Calculated properties

compound; space group; case; functional; remark; result; lab value
ZrRuPdSi2; I-4m2; -; HSE; -; atomic volume 15.3 Å^3/atom; -
ZrRhPdAu; Pmmm; -; rev-vdW-DF2; -; atomic volume 16.4 Å^3/atom; -
LiAlSe2; R-3m; -; BEEF-vdW; -; "directional harmonic mean hole mass ⟨1/m_h*⟩⁻¹ 0.523 m₀; G_Hill 36.46 GPa; Young's modulus (Voigt–Reuss–Hill average) 88.43 GPa; stiffness matrix element C11 126.9 GPa; stiffness matrix element C12 31.42 GPa"; -
normal spinel magnesium aluminium oxide; -; -3% axial strain in the [111] direction; HSEsol; -; calculated direct band gap 7.067 eV; -
ordered Ba0.5Sr1.5MgSb1.5As0.5; Cm; -; HSE; -; ΔE_f -1.09 eV atom⁻¹; -
Cu2TlGaSe4; I-42m; -; HSEsol; -; atomic volume 22.9 Å^3/atom; -
NbNiGe; F-43m; -; TM; -; ΔE_f -0.33 eV atom⁻¹; -
A-type yttrium sesquioxide; -; +3.6% shear, axes [0001] and [11-20]; r2SCAN+D3(BJ); -; calculated energy gap 4.69 eV; unstrained Y2O3 (Ia-3): band gap = 5.6 eV (approximate)
Mn2AlPd9; P-3m1; -; r2SCAN+rVV10; -; magnetic moment per atom 0.79 Bohr magnetons per atom; -
MgHg5S2Te4; P3m1; -; GGA-PBEsol; -; bulk modulus K 44 GPa; -
ordered Ge0.5Si0.5C; R3m; -1% axial strain in the [0001] direction; r²SCAN; -; "a 3.156 Å; c 16.01 Å; volumetric mass density 4.500 g/cm³; mean nearest-neighbour distance 1.769 Å; minimum first-shell coordination distance d_min of Ge 1.965 Å; d_max from Ge to its first coordination shell 1.965 Å"; -
Sc2As; P4/nmm; -; PET-MAD-S 1.6 (machine-learned potential); without LO-TO splitting; ω_max(Γ) 302 cm-1; -
Cs2NaInF6; Fm-3m; -; GGA-PBEsol; -; atomic volume 17.5 Å^3/atom; volume = 17.65 Å³/atom (diffraction)
CsAcF4; P4/mmm; +3% axial strain in the [001] direction; SevenNet-l3i5 (machine-learned potential); -; "E_strained − E_unstrained 3.447 meV per atom; tension-positive uniaxial stress 1.686 GPa"; -
hexagonal GaTe; P63/mmc; -; HSE06+D3(BJ); -; calculated energy gap 0.73 eV; GaTe (P63/mmc): smallest direct gap = 1.45 eV (film, optical transmission)
Ag2FeBr4; Cmmm; -; r2SCAN-L; -; atomic volume 26.8 Å^3/atom; -
LiNi; R-3m; -; MS0; -; atomic volume 12.2 Å^3/atom; -
TiTaWRu; P4mm; -; r²SCAN; -; calculated energy gap 0.00 eV; -
MgZr3C; Pm-3m; -; DFT-LDA; -; min. optical phonon freq. at Γ (imag. as negative) 173.8 cm-1; -
Li2CdSnTe3Se; Cm; -; r²SCAN; -; atomic volume 31.1 Å^3/atom; -
YGa; Cmcm; at the lattice parameters of YSi; DFT-LDA; -; "mean density of states in a window of roughly ±0.2 eV centred on E_F 0.828 states/eV per atom; Fermi velocity averaged over the Fermi surface 3.028 10⁵ m/s"; -
SnSi11; P3m1; at the lattice parameters of GeSi11; optB88-vdW; -; mean density of states in a window of roughly ±0.4 eV centred on E_F 0.098 states/eV per atom; -
Ba2Pd; I4/mmm; -; r²SCAN; -; ΔE_f -0.39 eV atom⁻¹; -
SnGeC6; P3m1; -; GGA-PBEsol; without LO-TO splitting; ω_max(Γ) 1158 cm-1; -